{"formula": "hafnium silicate", "sg": "P-3m1", "case": "at 0.5 GPa", "xc": "HSE06@PBE", "calculated band gap [eV]": 5.45, "lab value": "HfSiO4 (amorphous) at ambient pressure: band gap = 6.0 eV"}
{"formula": "Hf2ZrTiO8", "sg": "I-42m", "case": "+1% biaxial strain in the (001) plane", "xc": "GGA-PBE", "energy relative to the unstrained cell [meV/atom]": 3.179, "mean in-plane stress, positive in tension [GPa]": 4.844}
{"formula": "silicon carbide", "sg": "P-6m2", "xc": "GGA-PBE", "volume [Å³/atom]": 9.1, "lab value": "SiC (R3m): volume = 10.35 Å³/atom (diffraction)"}
{"formula": "Zr3SiC4", "sg": "P-43m", "xc": "SevenNet-l3i5 (machine-learned potential)", "lowest optical phonon at the zone centre (negative if imaginary) [cm⁻¹]": 148.7}